Q: What does r2SCAN give for K4BeO3 (P-1)?
A: The volume is 17.7 Å³/atom.

Task: estimate the r2SCAN result for LaSc2Ga (P4/mmm).
Answer: volume 24.4 Å³/atom

Task: estimate the r2SCAN result for BaIr12B6 (R-3m).
Answer: volume 13.2 Å³/atom

Task: estimate the r2SCAN result for Sc5IrPd2 (I4/mcm).
Answer: volume 19.8 Å³/atom

Task: estimate the r2SCAN result for CdGaAlS4 (I-4).
Answer: volume 22.8 Å³/atom

Task: estimate the r2SCAN+rVV10 result for BiB4O6(OH)3 (P-1).
Answer: volume 10.0 Å³/atom

Task: estimate the r2SCAN result for CePd2Ga3 (P6/mmm).
Answer: volume 17.9 Å³/atom
Experiment gives it a volume of 17.88 Å³/atom (diffraction).

Q: What does r2SCAN give for Ca8Rh (Fm-3m)?
A: The volume is 39.1 Å³/atom.

Q: What does r2SCAN give for La2Pd3In5 (Cmc21)?
A: The volume is 22.9 Å³/atom.

Task: estimate the r2SCAN+U+rVV10 result for KLiFeBr5 (C2/c).
Answer: volume 30.4 Å³/atom

Task: estimate the r2SCAN result for YScIr (P-62m).
Answer: volume 21.8 Å³/atom

Task: estimate the r2SCAN+rVV10 result for Tl2HfBr2Cl4 (C2/m).
Answer: volume 28.6 Å³/atom

Q: What does r2SCAN give for CsPb2PuO6 (R3)?
A: The volume is 20.1 Å³/atom.

Q: What does r2SCAN+rVV10 give for K2Zn2AsP (P-6m2)?
A: The volume is 24.7 Å³/atom.

Task: estimate the r2SCAN result for TlIrF6 (R-3).
Answer: volume 15.6 Å³/atom

Task: estimate the r2SCAN result for SrRhPd2B (P4/mmm).
Answer: volume 16.0 Å³/atom